Computed values

| Compound | Symmetry | System | Functional | Remark | Result | lab value |
|---|---|---|---|---|---|---|
| WTe3 | Cmcm | +1.8% shear strain between [001] and [100] | r2SCAN meta-GGA | - | electronic density of states near the Fermi level (within about 0.2 eV) 0.365 states/eV per atom | - |
| ScOs2Ge2 | I4/mmm | - | MGGAC | - | computed energy gap 0.00 eV | - |
| InCu2Pd4Y | No. 166 | - | DFT (PBEsol) | doubtful | electronic density of states near the Fermi level (within about 0.2 eV) 0.468 states/eV per atom | - |
| CrNb3Zr2N6 | No. 156 | AFM, alternating (10-10) planes | HSE03 | - | computed energy gap 0.00 eV | - |
| Ag2SrSeTe | No. 156 | (10-10) plane strained biaxially by +1.5% | PET-OMAD-S (machine-learned potential) | - | strain-induced change in total energy 2.545 meV per atom; average in-plane stress (σxx + σyy)/2 (tensile > 0) 1.047 GPa | - |
| orthorhombic SiS2 | Ibam | -1.5% biaxial strain in the (010) plane | r2SCAN+D3(BJ) | - | volume per atom 23.8 Å³ per atom | unstrained SiS2 (Ibam): volume 24.96 Å³/atom (diffraction) |
| VZrHf2N4 | No. 47 | - | HSE06 hybrid DFT | without LO-TO splitting | highest optical phonon frequency at Γ 569 cm⁻¹ | - |
| GeSi5 | No. 156 | [11-20] axis strained uniaxially by -2.4% | r2SCAN meta-GGA | - | mean ε_trans 0.421 % | - |
| ZnScInO4 | No. 160 | (0001)-plane biaxial strain: +2%, cell clamped out of plane | DFT (PBEsol) | - | average electron effective mass 0.25 m₀ | - |
| PtW3 | No. 223 | - | r2SCAN meta-GGA | - | electronic density of states near the Fermi level (within about 0.2 eV) 0.824 states/eV per atom | - |
| BaVNiP2 | I-4m2 | +2% biaxial strain in the (001) plane | DFT-LDA | - | strain-induced change in total energy 6.627 meV per atom; average in-plane stress (σxx + σyy)/2 (tensile > 0) 3.102 GPa | - |
| WNiO4 | No. 13 | [010] axis strained uniaxially by +4.5% | SCAN | - | largest single-site spin moment (m_max) 1.713 μB | unstrained WNiO4 (P2/c): ordered moment 2.25 μB (single crystal, for Ni, single-crystal neutron diffraction) |
| AlNi4Y2Si3 | No. 115 | (001) plane strained biaxially by -0.8% | r2SCAN meta-GGA | - | a-axis length 3.917 Å; unit-cell edge length c 9.680 Å; crystallographic density Dx 5.856 g/cc; average nearest-neighbor distance 2.449 Å; shortest Ni–X distance (X in the first shell) 2.290 Å; first-shell Ni bond distance (max.) 2.363 Å | - |
| NaAuI6 | P-1 | - | B1WC | - | computed energy gap 1.62 eV | - |
| beta-Pt3Nb | - | at 5 GPa | r2SCAN meta-GGA | - | a-axis length 4.870 Å; lattice parameter b 5.539 Å; unit-cell edge length c 9.292 Å; crystallographic density Dx 18.29 g/cc; average nearest-neighbor distance 2.746 Å; shortest Nb–X distance (X in the first shell) 2.720 Å | Pt3Nb (P21/m): b = 5.537 Å (on the paper's own axes) |
| MgCl2 | - | isolated sheet | HSE12s | - | average electron effective mass 0.41 m₀ | - |